{"compound": "InTeI", "space_group": "P2_1/c, #14", "method": "PBE+D3(BJ)", "V/N [Å^3/atom]": 37.7, "observed": "volume = 38.96 Å³/atom (diffraction)"}
{"compound": "Ta2NbC3", "space_group": "P-3m1, #164", "system": "neutral vacant tantalum site (VTa), 24-atom simulation cell", "method": "GGA-PBEsol", "electronic density of states near the Fermi level (within about 0.4 eV) [states/eV per atom]": 0.290}
{"compound": "HfZrCN", "space_group": "R3m", "system": "(11-20) surface, 4.9 Å film", "method": "vdW-DF", "electron work function [eV]": 3.05}
{"compound": "InGaAlN3(010) surface", "space_group": "Cm, #8", "system": "9.7-Å-thick slab", "method": "GGA-PBE", "remark": "doubtful: it includes the strain energy of another functional's geometry", "surface energy per unit area [J/m²]": 1.65}
{"compound": "TaTi", "space_group": "Pm-3m, #221", "method": "PET-OMat-S (machine-learned potential)", "alloy formation energy referenced to the Im-3m phases of tantalum and titanium [meV atom⁻¹]": 70.28}
{"compound": "MnFe2", "space_group": "P-3m1", "system": "(0001) surface, 7.1 Å film", "method": "GGA-PBE", "remark": "doubtful: it includes the strain energy of another functional's geometry", "surface energy per unit area [J/m²]": 3.04}
{"compound": "Pb6SSe2Te3", "space_group": "C2/m, #12", "method": "GGA-PBEsol", "formation energy from the elements [eV per atom]": -0.45}
{"compound": "TiBiFeRuO6", "space_group": "R3, #146", "method": "WC", "net magnetization [μB per atom]": 0.48}
{"compound": "Cs2SnBr2I4", "space_group": "Imm2, #44", "method": "PET-OMat-S (machine-learned potential)", "V/N [Å^3/atom]": 46.3}
{"compound": "HfNbCN", "space_group": "R3m", "system": "(11-20) surface, 9.6 Å film", "method": "GGA-PBE", "electron work function [eV]": 3.36}
{"compound": "vacancy-ordered double perovskite Rb2SnBr6(111) surface", "system": "6.4-Å-thick slab", "method": "HSE", "calculated Eg [eV]": 2.77}
{"compound": "InAu2Bi(11-20) surface", "space_group": "P-6m2, #187", "system": "6.6-Å-thick slab", "method": "r²SCAN", "remark": "doubtful: it includes the strain energy of another functional's geometry", "surface energy per unit area [J/m²]": 0.64}